[GGA-PBEsol] ScSi2TaO8 in I-4: formation energy from the elements = -2.99 eV atom⁻¹
[MACE-MPA-0 (machine-learned potential)] W2Mo in P4/mmm: formation energy from the elements = 0.00 eV atom⁻¹
[r²SCAN] BaZrO3 in R-3: formation energy from the elements = -3.47 eV atom⁻¹; vs measured: BaZrO3 (cubic perovskite, Pm-3m): formation enthalpy -1779 kJ/mol, or -3.688 eV/atom (powder, 298.15 K, bomb calorimetry)
[HSE] TaFeAuAl in F-43m (remark: not the ground state): formation energy from the elements = -0.07 eV atom⁻¹
[SevenNet-l3i5 (machine-learned potential)] BeAg2I3Br in Cm: formation energy from the elements = -0.57 eV atom⁻¹
[r²SCAN] LaNiSn in P63/mmc (remark: doubtful: it relaxed to a cell whose proportions differ from the given one's by over 8%): formation energy from the elements = -0.60 eV atom⁻¹
[SOGGA] Hg2Zn4SeTe5 in P3m1: formation energy from the elements = -0.27 eV atom⁻¹
[GGA-PBEsol] wolframite-type InVO4: formation energy from the elements = -2.08 eV atom⁻¹
[LAK] Ti2Ni5Pd in C222 (remark: doubtful: it includes the strain energy of another functional's geometry): formation energy from the elements = -0.27 eV atom⁻¹
[PET-OMat-S (machine-learned potential)] VW3CN3 in Pmm2: formation energy from the elements = -0.52 eV atom⁻¹
[r2SCAN+D3(BJ)+SOC] Mg4Nb2Pd3Au3 in I4/mmm: formation energy from the elements = -0.51 eV atom⁻¹
[MACE-MPA-0 (machine-learned potential)] Nb4N2PAs in P-6m2: formation energy from the elements = -0.90 eV atom⁻¹
[r²SCAN] In5GaAs2Sb4 in P3m1: formation energy from the elements = -0.24 eV atom⁻¹
[GGA-PBEsol] Ta2Mo4CrWN4 in I4mm: formation energy from the elements = -0.60 eV atom⁻¹
[GGA-PBEsol] PbGaAlSe4 in P4/nbm: formation energy from the elements = -0.67 eV atom⁻¹
[HSE] WPO4 in Amm2: formation energy from the elements = -1.73 eV atom⁻¹
[SevenNet-l3i5 (machine-learned potential)] VNi2Si3 in P-4m2: formation energy from the elements = -0.34 eV atom⁻¹
[r²SCAN] SrLaAg2Ge2 in P-3m1: formation energy from the elements = -0.61 eV atom⁻¹
[r²SCAN] KRbSiF2Cl4 in Cm: formation energy from the elements = -2.31 eV atom⁻¹
[optPBE-vdW] Mg2LuAg in F-43m: formation energy from the elements = -0.13 eV atom⁻¹
[HSE] Cd3Mg2S5 in I-4m2 (remark: doubtful: it includes the strain energy of another functional's geometry): formation energy from the elements = -1.06 eV atom⁻¹
[GGA-PBEsol] Ag2Ge4Sb5As in Cm: formation energy from the elements = 0.13 eV atom⁻¹
[WC] HfZrMo4 in F-43m: formation energy from the elements = -0.15 eV atom⁻¹
[r²SCAN] FeNi2MgN in P4/mmm: formation energy from the elements = -0.15 eV atom⁻¹